Calculated properties

PBEsol gives the (11-20) surface of Ga2Al3As4Sb in R3m (t_film = 8.1 Å) a calculated energy band gap of 0.85 eV.
PBEsol predicts that SrScSi4 in I-4m2 has a calculated energy band gap of 0.00 eV.
HSE06@PBE gives polar orthorhombic HfO2 in Pca21 a calculated energy band gap of 6.24 eV. Experiment gives HfO2 (monoclinic, P21/c) a band gap of 5.7 eV.
HSE06@PBE predicts that a two-dimensional crystal of ordered In0.5Ga0.5S in P63mc (layer count 2) has a calculated energy band gap of 2.27 eV.
HSE06@PBE predicts that the (100) surface of ordered Ge0.5Si0.5O2 in P-421m (t_film = 4.3 Å) has a calculated energy band gap of 5.01 eV.
PBE gives the (0001) surface of C40 CrSi2 in P6222 (t_film = 10.6 Å) (remark: doubtful) a calculated energy band gap of 0.00 eV. As measured, bulk CrSi2 (C40 hexagonal, P6222) has a band gap of 0.35 eV (indirect).
GLLB-SC gives the (11-20) surface of wurtzite GaP in P63mc (7.8 Å film) a calculated energy band gap of 2.96 eV. When GaP (P63mc) is measured, the band gap is 2.19 eV (nanostructure, film, 10 K, photoluminescence excitation).
PBE gives CdZnTe2 in P3m1 a calculated energy band gap of 0.66 eV.
WC predicts that CuAu-ordered Al0.5Ga0.5N in P-4m2 has a calculated energy band gap of 2.59 eV.
PBE+D3 predicts that KRb2Bi in F-43m has a calculated energy band gap of 0.22 eV.
HSE06 predicts that the (110) surface of chalcopyrite CuInS2 in I-42d (t_film = 7.8 Å) has a calculated energy band gap of 1.76 eV. In the lab, bulk CuInS2 (I-42d) shows a band gap of 1.55 eV (bulk).
r2SCAN gives ZrTiN in Pmn21 a calculated energy band gap of 0.00 eV.
HSE06 predicts that ordered Hf0.5Zr0.5O2 in Pban has a calculated energy band gap of 5.93 eV.
HSE06@PBE gives orthorhombic GeS in Pnma a calculated energy band gap of 1.66 eV. In experiments on GeS (Pnma), the band gap is 1.6 eV.
PBEsol gives tetragonal SrZrO3 a calculated energy band gap of 3.68 eV.
HSE06 gives ordered AuBr0.5Cl0.5 in I-4m2 a calculated energy band gap of 2.42 eV.
PBE gives the (010) surface of ordered Ta0.25Nb0.75Ru in Cmmm (t_film = 6.0 Å) a calculated energy band gap of 0.00 eV.
HSE06 predicts that cubic SrTiO3 has a calculated energy band gap of 3.19 eV. In experiments on SrTiO3 (Pm-3m), the band gap is 3.2 eV (powder, photoelectrochemical photocurrent spectrum).
r²SCAN+rVV10 predicts that ordered In0.5Ga0.5Se in P63mc has a calculated energy band gap of 0.80 eV.
HSE06@PBE gives HfSSe in C2/m a calculated energy band gap of 1.18 eV.
HSE06 gives the (11-20) surface of Cd3SSeTe in P3m1 (t_film = 6.6 Å) a calculated energy band gap of 2.32 eV.
LDA (VWN) gives ordered PbTe0.5S0.5 in P4/mmm a calculated energy band gap of 0.00 eV.
HSE06@PBE gives the (001) surface of Bi2Se3 in Pnma (11.4 Å film) a calculated energy band gap of 1.65 eV. As measured, bulk Bi2Se3 (tetradymite, R-3m) has a band gap of 0.27 eV (298 K).
PBE predicts that the (010) surface of In2AlSb2As in Imm2 (t_film = 19.9 Å) has a calculated energy band gap of 0.42 eV.